{"formula": "K2Mo4O13", "sg": "P6", "xc": "hybrid DFT (HSE06)", "calculated direct band gap [eV]": 3.67}
{"formula": "copper(I) dicyanamide", "sg": "Cmcm", "xc": "hybrid DFT (HSE06)", "calculated direct band gap [eV]": 3.73}
{"formula": "KCuAl2Se4", "sg": "Ama2", "xc": "hybrid DFT (HSE06)", "calculated direct band gap [eV]": 2.73}
{"formula": "rubidium gold chloride RbAuCl3", "sg": "C2/m", "xc": "hybrid DFT (HSE06)", "calculated direct band gap [eV]": 0.96}
{"formula": "gallium aluminum bromide GaAlBr4", "sg": "I-42m", "xc": "hybrid DFT (HSE06)", "calculated direct band gap [eV]": 4.49}
{"formula": "lanthanum copper tin sulfide La3CuSnS7", "sg": "P6_3", "xc": "hybrid DFT (HSE06)", "calculated direct band gap [eV]": 2.90}
{"formula": "lithium calcium antimonide LiCaSb", "sg": "Pnma", "xc": "hybrid DFT (HSE06)", "calculated direct band gap [eV]": 1.13}
{"formula": "ilmenite-type O3SbTl", "sg": "R-3", "xc": "hybrid DFT (HSE06)", "calculated direct band gap [eV]": 3.51}
{"formula": "AlSb2S4Cl", "sg": "C2/m", "xc": "hybrid DFT (HSE06)", "calculated direct band gap [eV]": 2.13, "calculated band gap in the presence of spin-orbit coupling [eV]": 1.99}
{"formula": "indium telluride chloride", "sg": "Pnnm", "xc": "hybrid DFT (HSE06)", "calculated direct band gap [eV]": 2.58}
{"formula": "beryllium telluride", "sg": "P4/nmm", "xc": "HSE06+D3", "calculated direct band gap [eV]": 2.33, "crystal density [g/cm³]": 5.23, "ΔE vs. competing phases [meV per atom]": 154, "experiment": "BeTe (F-43m): smallest direct gap 4.2 eV; BeTe (zincblende, F-43m): density 5.09 g/cm³ (calculated density)"}
{"formula": "HgAlS2", "sg": "C2/m", "xc": "hybrid DFT (HSE06)", "calculated direct band gap [eV]": 3.25}
{"formula": "K3Na(SO4)2", "sg": "P-3m1", "xc": "hybrid DFT (HSE06)", "calculated direct band gap [eV]": 7.38, "crystal density [g/cm³]": 2.64, "ΔE vs. competing phases [meV per atom]": -2, "experiment": "density 2.71 g/cm³ (glaserite)"}
{"formula": "cesium potassium uranium oxide Cs2K8U5O20", "sg": "I4/mmm", "xc": "hybrid DFT (HSE06)", "calculated direct band gap [eV]": 3.97}
{"formula": "Hg2PbS2Se", "sg": "R3m", "xc": "HSE06+D3", "calculated direct band gap [eV]": 1.32, "crystal density [g/cm³]": 7.87, "ΔE vs. competing phases [meV per atom]": 31}
{"formula": "phosphorus(III) iodide", "sg": "R-3", "xc": "hybrid DFT (HSE06)", "calculated direct band gap [eV]": 2.91}
{"formula": "C3In2N6", "sg": "C2/m", "xc": "hybrid DFT (HSE06)", "calculated direct band gap [eV]": 3.70, "crystal density [g/cm³]": 3.74, "ΔE vs. competing phases [meV per atom]": 99}
{"formula": "SrSn2Cl6", "sg": "P-62m", "xc": "hybrid DFT (HSE06)", "calculated direct band gap [eV]": 3.43}
{"formula": "GaLiSTe", "sg": "Pna2_1", "xc": "hybrid DFT (HSE06)", "calculated direct band gap [eV]": 3.03, "calculated band gap in the presence of spin-orbit coupling [eV]": 2.91}
{"formula": "potassium rhodium indium hydride K2RhInH6", "sg": "Fm-3m", "xc": "hybrid DFT (HSE06)", "calculated direct band gap [eV]": 0.92}
{"formula": "FeP4Si4", "sg": "P1", "xc": "hybrid DFT (HSE06)", "calculated direct band gap [eV]": 2.11, "experiment": "smallest direct gap 1.29 eV (powder, diffuse reflectance)"}
{"formula": "double perovskite Ba2MoO6Zn", "xc": "hybrid DFT (HSE06)", "calculated direct band gap [eV]": 3.67}
{"formula": "AlO(OH)", "sg": "Pmn21", "xc": "hybrid DFT (HSE06)", "calculated direct band gap [eV]": 7.86}
{"formula": "cesium mercury scandium iodide CsHgScI6", "sg": "F-43m", "xc": "r²SCAN+rVV10", "calculated direct band gap [eV]": 0.40}